First-principles data

| formula | symmetry | theory | result | measured |
|---|---|---|---|---|
| Ga8Rh4NiCo3 | Pm-3m | r²SCAN | G 63 GPa; Young's modulus 170 GPa | - |
| Y4Gd3CaN8 | I4/mmm | r²SCAN | ρ 6.79 g cm⁻³; formation energy with respect to competing phases 36 meV atom⁻¹; E_coh per atom 6.03 eV/atom; DOS at EF 0.26 per eV per atom | - |
| ScAcS3 | Pnma | r²SCAN+rVV10 | ρ 5.17 g cm⁻³; formation energy with respect to competing phases -53 meV atom⁻¹; E_coh per atom 5.91 eV/atom | - |
| CsSiC3 | P-3m1 | r²SCAN | G 38 GPa; Young's modulus 97 GPa | - |
| Gd2Ba2O5 | P4mm | HSE | theoretical band gap Eg 3.86 eV | - |
| TaNi5Te2 | I4/mmm | r²SCAN+D4 | G 35 GPa; Young's modulus 85 GPa | - |
| Sn4CuNi17Te2Se2 | P4mm | r²SCAN | Wulff-averaged surface energy 0.51 J/m2; proportion of the equilibrium particle surface occupied by the dominant facet type 75 %; Wulff shape flatness 5.71; elongation of the crystal's equilibrium form 1; formation energy of a 5 nm nanoparticle -0.058 eV/atom | - |
| hexagonal WC | P-6m2 | r²SCAN | cell volume per atom 10.4 Å^3/atom | volume 10.32 Å³/atom (diffraction) |